C30H18 (P21/c): theory against experiment

Volume. Calculations give 9.138 Å³/atom with rVV10, 9.382 Å³/atom with HSE06+D3, 9.055 Å³/atom with r²SCAN+D3(BJ) and 8.764 Å³/atom with PET-OMAD-S+D3(BJ) (machine-learned potential). Experiment gives 9.30 Å³/atom (100 K, diffraction).